Simulation summary

Crystal  Space group  System  measured  Theory  Mean atomic volume [A^3/atom]
CuGe6Pt3  R-3m  -  -  DFT (PBEsol)  17.4
6R-tantalum(IV) selenide  R3m  -1% axial strain in the [11-20] direction  unstrained TaSe2 (P63/mmc): volume = 21.67 Å³/atom (diffraction)  rVV10  22.6
FNbO3Tl2  I4mm  -  -  DFT (PBEsol)  16.5
C6H14Cl4CoN2  P2_1/c  -  volume = 10.79 Å³/atom (120 K, diffraction)  r2SCAN+D3(BJ)  10.4
A-type scandium sesquioxide  -  -  Sc2O3 (Ia-3): volume = 11.92 Å³/atom (diffraction)  DFT (r2SCAN)  11.1
Ag2GeTe3  Cmc2_1  under biaxial strain of -3% in the (100) plane  -  hybrid DFT (HSE06)  30.6
rock-salt SnSe  Fm-3m  +1.5% biaxial strain in the (111) plane  unstrained SnSe (Fm-3m): volume = 27.27 Å³/atom (diffraction)  hybrid DFT (HSE06)  27.4
Ag3Al2Co2  C2/m  under biaxial strain of -1.6% in the (001) plane  -  DFT (r2SCAN)  14.2
AuH2LiS2  Pm  -  -  PET-OMAD-S (machine-learned potential)  15.4
brunogeierite (Fe2GeO4)  -  under biaxial strain of -3% in the (111) plane  unstrained Fe2GeO4 (Fd-3m): volume = 10.63 Å³/atom (diffraction)  DFT (r2SCAN)  10.3
Ir5Si3  Cmmm  -  -  DFT (r2SCAN)  13.5
Hf2InOs  P4/mmm  -  -  HSE12  19.8
As2Ba2Hg  Cmc2_1  under biaxial strain of -2.4% in the (001) plane  -  DFT (r2SCAN)  32.2
AlCu2Ga4InLa2  Pmm2  under biaxial strain of +1.5% in the (100) plane  -  DFT (PBEsol)  19.8
MoO6Pb3  C2/m  under biaxial strain of -3% in the (001) plane  -  MS2  14.7
MoPd4  I4/mmm  -  -  DFT (PBEsol)  14.6
Al4Co2RhRu  I4/mmm  under biaxial strain of -1.5% in the (001) plane  -  SevenNet-l3i5 (machine-learned potential)  12.5
C2I4O2Pt2  C2/c  -  -  rVV10  28.3
Au7Ga2In2  C2/m  under biaxial strain of -0.5% in the (001) plane  -  PET-OMAD-S (machine-learned potential)  19.2
brookite (titanium(IV) oxide)  -  +1.5% axial strain in the [100] direction  unstrained TiO2 (Pbca): volume = 10.72 Å³/atom (diffraction)  GFN1-xTB (tight binding)  9.7
GaInS3  Cmc2_1  under biaxial strain of -1.2% in the (010) plane  -  SevenNet-l3i5+D3(BJ) (machine-learned potential)  21.9
MgGeAs2  I-42d  -  -  MACE-MPA-0 (machine-learned potential)  25.6
AgGaHg2Te4  I-4  -  -  MACE-MPA-0 (machine-learned potential)  34.6
diiron silicide  P-3m1  spin-polarized, FM  -  DFT (PBEsol)  10.4